DFT results

Rb2TlBr3 (space group Immm) was studied in HSE06 hybrid DFT, where its theoretical E_g^dir equals 4.619 eV.
ordered In0.75Ga0.25N (space group R-3m) (at 7.5 GPa) was studied in TASK, where its theoretical E_g^dir equals 1.644 eV.
Within GAM, Hf2ZrSiSe8 (space group P-42m) is found to have a theoretical E_g^dir of 0.395 eV.
Within HSE06 hybrid DFT, PoSe2 (space group R-3m) (+3% uniaxial strain along [1-100]) is found to have a theoretical E_g^dir of 0.702 eV.
Within DD-RSH-CAM, KC2N2I (space group C2/m) is found to have a theoretical E_g^dir of 8.089 eV.
Pb3ZnTe4 (space group R-3m) (on the lattice of Pb3CdTe4) was studied in HSE06 hybrid DFT, where its theoretical E_g^dir equals 0.988 eV.
Within HSE06 hybrid DFT, SnGe5Se12 (space group C2) (+2% uniaxial strain along [100], other dimensions held) is found to have a theoretical E_g^dir of 2.543 eV.
Cs8AgAuBr6 (space group Immm) was studied in HSE06 hybrid DFT, where its theoretical E_g^dir equals 2.771 eV.
Within WC, Zn2HgS2Te (space group Cm) (on the lattice of Cd2HgS2Te) is found to have a theoretical E_g^dir of 0.268 eV.
Rb2BaCd2S4 (space group C2/m) was studied in HSE06 hybrid DFT, where its theoretical E_g^dir equals 2.763 eV.
Within HSE06 hybrid DFT, chalcopyrite AgGaS2 (space group I-42d) (+0.8% biaxial strain in the (100) plane) is found to have a theoretical E_g^dir of 2.251 eV, a hole effective mass (harmonic mean over directions) of 0.564 m0, a ΔE vs. the undeformed cell of 0.501 meV per atom and a mean biaxial stress (tension positive) of 0.530 GPa. Experiment gives unstrained AgGaS2 (I-42d) a band gap of 2.7 eV (77 K, photoluminescence excitation).
SrPtCl6 (space group R-3m) was studied in HSE06+D3 (remark: doubtful: it relaxed to a cell whose proportions differ from the given one's by over 8%), where its theoretical E_g^dir equals 3.160 eV and its hole effective mass (harmonic mean over directions) equals 2.350 m0.
Within DD-RSH-CAM, vacancy-ordered double perovskite Rb2PtCl6 (space group Fm-3m) (+0.5% biaxial strain in the (001) plane) is found to have a theoretical E_g^dir of 4.971 eV.
Within HSE06 hybrid DFT, Ga5AlN4P2 (space group R3) is found to have a theoretical E_g^dir of 1.426 eV.
Within DFT-LDA, KHF2 (space group R-3m) is found to have a theoretical E_g^dir of 6.897 eV.
In2O3 (space group Cmc21) (+1.5% biaxial strain in the (001) plane) was studied in evGW0@r²SCAN, where its theoretical E_g^dir equals 2.852 eV. As measured, unstrained In2O3 (cubic bixbyite, Ia-3) has an optical gap of 3.75 eV.
Al3P2As (space group P3m1) (at 1 GPa) was studied in DFT-LDA, where its theoretical E_g^dir equals 2.385 eV.
ScZrTaO6 (space group P42nm) (+1.5% shear strain between [001] and [110]) was studied in mBEEF, where its theoretical E_g^dir equals 3.856 eV.
Within B3PW91, C7H7NO3S (space group P-1) is found to have a theoretical E_g^dir of 3.393 eV.
Hg3GeO4 (space group P1) was studied in HSE06+D3(BJ), where its theoretical E_g^dir equals 3.217 eV.
Within GW (G₀W₀@PBEsol), Sn4Se3SC4N4F4 (space group Pm) (+1.5% biaxial strain in the (001) plane) is found to have a theoretical E_g^dir of 4.199 eV.
Within HSE06+D3(BJ), AgSbS16F6 (space group C2/c) (at 0.5 GPa) is found to have a theoretical E_g^dir of 3.716 eV.
Hg2Be2SeTe3 (space group P3m1) (+2.4% biaxial strain in the (10-10) plane, other dimensions held) was studied in HSEsol, where its theoretical E_g^dir equals 0.175 eV.
Within HSE06 hybrid DFT, rock salt YN (-0.8% biaxial strain in the (110) plane) is found to have a theoretical E_g^dir of 1.481 eV, a ΔE vs. the undeformed cell of 2.412 meV per atom and a mean biaxial stress (tension positive) of -3.229 GPa. Experiment gives unstrained YN (Fm-3m) a smallest direct gap of 1.45 eV (powder, optical absorption edge).
ZnIn2S2TeSe (space group P1) was studied in WC, where its theoretical E_g^dir equals 0.935 eV.
Within HISS, an ultrathin sheet of WMoS3Se is found to have a theoretical E_g^dir of 2.232 eV and a hole effective mass (harmonic mean over directions) of 0.400 m0.
Within r2SCAN meta-GGA, Sn2MgO3 (space group Pmn21) (+2% biaxial strain in the (001) plane) is found to have a theoretical E_g^dir of 1.896 eV.
Within HSE12, C6H8I4Hg2N2 (space group P-1) (at 8 GPa) is found to have a theoretical E_g^dir of 2.606 eV.
Within GW (G₀W₀@PBE), BaPd2S4 (space group P21/m) (+0.8% biaxial strain in the (001) plane) is found to have a theoretical E_g^dir of 1.773 eV.
Within HSE06 hybrid DFT, Sr3Ga2As4 (space group C2/c) (+1.6% biaxial strain in the (100) plane) is found to have a theoretical E_g^dir of 1.441 eV, a ΔE vs. the undeformed cell of 3.561 meV per atom and a mean biaxial stress (tension positive) of 1.383 GPa.
Within DFT-LDA, SiH4 (space group I-43m) is found to have a theoretical E_g^dir of 5.767 eV.
C2F6Se (space group P21/m) was studied in HSE06+D3, where its theoretical E_g^dir equals 4.385 eV.